Computed values

We ran DFT (PBE) on CrNbO4 (space group Cmcm) and found that its calculated E_gap is 1.01 eV. When CrNbO4 (alloy, P42/mnm) is measured, the band gap is 2.39 eV (UV-vis diffuse reflectance).